How well do first-principles methods describe LaNiGa2 (Cmcm)?

### Debye temperature
| source | value | notes |
|---|---|---|
| r²SCAN | 288 K | calculated |
| experiment | 294 K | polycrystal, calorimetric, C/T = γ + βT² fit just above Tc |